{"formula": "CaLaGaO4", "sg": "I4mm", "xc": "DFT (PBE)", "volume [Å³/atom]": 13, "measured": "CaLaGaO4 (Pna21): volume 15.49 Å³/atom (diffraction)"}
{"formula": "In3P2As", "sg": "P3m1", "case": "-1.5% biaxial strain in the (0001) plane", "xc": "DFT (r2SCAN)", "volume [Å³/atom]": 26}
{"formula": "Li5TaO5", "sg": "C2/m", "xc": "MACE-MPA-0 (machine-learned potential)", "volume [Å³/atom]": 10}
{"formula": "Au2CuSn", "sg": "P3m1", "case": "at 8 GPa", "xc": "DFT (PBEsol)", "volume [Å³/atom]": 17}
{"formula": "HfTiVN3", "sg": "P-3m1", "xc": "DFT (PBEsol)", "volume [Å³/atom]": 10}
{"formula": "wurtzite MgO", "sg": "P63mc", "case": "+2.25% biaxial strain in the (0001) plane", "xc": "DFT (PBE)", "volume [Å³/atom]": 12, "measured": "unstrained MgO (Fm-3m): volume 9.31 Å³/atom (296 K, diffraction)"}
{"formula": "TaNb3S8", "sg": "P2/m", "case": "+1.5% biaxial strain in the (001) plane", "xc": "DFT (PBE)", "volume [Å³/atom]": 20}
{"formula": "rock-salt calcium monotelluride", "sg": "Fm-3m", "xc": "LAK", "volume [Å³/atom]": 33, "measured": "volume 31.93 Å³/atom (diffraction)"}
{"formula": "Ag2CuAl", "sg": "P2/m", "xc": "PET-MAD-S 1.6 (machine-learned potential)", "volume [Å³/atom]": 15}
{"formula": "LiSbS2", "sg": "C2/c", "xc": "r2SCAN+D3(BJ)", "volume [Å³/atom]": 20}
{"formula": "CuGaSi", "sg": "P4/nmm", "case": "-1.5% biaxial strain in the (001) plane", "xc": "PET-MAD-S 1.6 (machine-learned potential)", "volume [Å³/atom]": 15}
{"formula": "magnesium metavanadate", "sg": "C2/m", "case": "-0.8% uniaxial strain along [100]", "xc": "PET-MAD-S 1.6 (machine-learned potential)", "volume [Å³/atom]": 13, "measured": "unstrained MgV2O6 (C2/m): volume 11.28 Å³/atom (diffraction)"}
{"formula": "ordered HgS0.5Se0.5", "sg": "R-3m", "xc": "PET-MAD-S 1.6 (machine-learned potential)", "volume [Å³/atom]": 23}
{"formula": "beta-brass (CuZn)", "case": "at 2.5 GPa", "xc": "DFT (PBE)", "volume [Å³/atom]": 13, "measured": "CuZn (Pm-3m) at ambient pressure: volume 12.77 Å³/atom (diffraction)"}
{"formula": "TaWMo3N5", "sg": "P3m1", "xc": "PET-OMAD-S (machine-learned potential)", "volume [Å³/atom]": 10}
{"formula": "VAl", "sg": "P-6m2", "case": "+1.5% biaxial strain in the (0001) plane", "xc": "DFT (PBEsol)", "volume [Å³/atom]": 14}
{"formula": "Nb4CN3", "sg": "P-3m1", "case": "+0.5% uniaxial strain along [0001]", "xc": "SevenNet-0 (machine-learned potential)", "volume [Å³/atom]": 11}
{"formula": "ordered Si0.5Ge0.5", "sg": "Pnma", "xc": "Tersoff (force field)", "volume [Å³/atom]": 21}
{"formula": "ordered Zn0.75Hg0.25S0.25Te0.75", "sg": "P3m1", "xc": "PET-OMat-S (machine-learned potential)", "volume [Å³/atom]": 29}
{"formula": "Sn2Si6C5Ge3", "sg": "P3m1", "xc": "GFN1-xTB (tight binding)", "volume [Å³/atom]": 15}
{"formula": "Ba2ZrSnO6", "sg": "P4/mmm", "case": "+0.5% uniaxial strain along [100]", "xc": "DFT (r2SCAN)", "volume [Å³/atom]": 15}
{"formula": "Pb2CdSeTe2", "sg": "I4mm", "xc": "DFT (r2SCAN)", "volume [Å³/atom]": 31}
{"formula": "E-phase TiNiSi", "case": "+3% uniaxial strain along [010]", "xc": "MACE-MPA-0 (machine-learned potential)", "volume [Å³/atom]": 13, "measured": "unstrained TiNiSi (Pnma): volume 13.19 Å³/atom (diffraction)"}
{"formula": "Pt4GeSi", "sg": "P-6m2", "case": "at 6 GPa", "xc": "DFT (PBEsol)", "volume [Å³/atom]": 15}